Calculated properties

compound; symmetry; case; measured; theory; calculated Eg [eV]
FeSi-type OsSi; P2_13; -; band gap = 0.34 eV (direct); PW91; 0.50
TaNb2N3; Cm; -0.75% uniaxial strain along [010]; -; GGA-PBEsol; 0.00
Na2LiOs2O6; R-3; -; -; GGA-PBE; 0.00
HgZn7SeTe7; Pm; -2% uniaxial strain along [001]; -; HSE06@PBE; 1.39
MoPb2; P6_422; -0.75% uniaxial strain along [1-100]; -; DFT-LDA; 0.00
NaNO2; Imm2; -; optical gap = 3.14 eV (293.15 K, optical absorption edge); DFT-LDA; 2.22
ordered Cd0.75Zn0.25Se; P3m1; -2.25% biaxial strain in the (0001) plane, other dimensions held; -; GGA-PBE; 0.78
TiTaO4; I-4m2; -; -; r²SCAN; 0.00
HgClI; P-4m2; +1.5% shear strain between [100] and [001]; -; HSE06@PBE; 1.65
ordered Zn0.5Cd0.5Te; R3m; -; -; HSE06@PBE; 1.36
rock-salt AlN; -; at 6 GPa; AlN (2H, P63mc) at ambient pressure: band gap = 6.2 eV (direct); GW (G0W0 from PBE); 6.34
MgHg2CoO4; Cm; -; -; r²SCAN; 0.00